- As3Te2S (space group No. 164): G₀W₀@HSE06 with spin-orbit coupling E_inv (G0W0, negative for inverted bands) -0.22 eV, G0W0 class margin 0.22 eV
- Na5NbO5 (space group No. 15): r2SCAN density ρ 3.13 g/cm³, E_hull (compound itself excluded from the hull) -3 meV per atom, crystal binding energy relative to isolated atoms 4.51 eV atom⁻¹
- PtAg (space group No. 187): the Boltzmann equation for a metal (r²SCAN, scaled by Ziman's formula, with PBEsol's spin-orbit correction) ρph(77 K) from Ziman's formula (r2SCAN, with any SOC correction) 1.11 μΩ·cm
- layered perovskite K2La2Ti3O10: r2SCAN shear modulus μ 60 GPa, tensile modulus 154 GPa
- tialite (Al2TiO5): PBE0 calculated smallest valence-to-conduction band separation at the same k-point 5.88 eV, density ρ 3.74 g/cm³, E_hull (compound itself excluded from the hull) 19 meV per atom [lab value: density = 3.68 g/cm³]
- Hf3CBi (space group No. 63), gap: HSE06: Meep, on r²SCAN+rVV10 best focus (BF) difference between two pitches on the photomask 5.7 nm, contrast for dense lines and spaces on the mask 95.2 %
- Mn3Co4Ge (space group No. 139): r2SCAN largest local moment 3.08 μB, saturation magnetisation μ_0M_s 1.65 T, modulus of the electron spin polarization P(EF) 92 %, energy of the lowest non-ferromagnetic order relative to the ferromagnetic state 106 meV per magnetic atom
- Zr8C3N4 (space group No. 166): r2SCAN enthalpy of formation -1.49 eV atom⁻¹
- SnGe4O9 (space group No. 5): r2SCAN atomic volume 12.8 Å³/atom
- KLuZnTe3 (space group No. 63): r2SCAN magnetization M 0.00 μ_B/atom
- SrPb2(BO3)2 (space group No. 147): r²SCAN+rVV10 density ρ 5.55 g/cm³, E_hull (compound itself excluded from the hull) 38 meV per atom, crystal binding energy relative to isolated atoms 5.76 eV atom⁻¹
- α-WB: r2SCAN B0 362 GPa [lab value: bulk modulus = 381 GPa (powder, radial X-ray diffraction in a diamond anvil cell to 36 GPa)]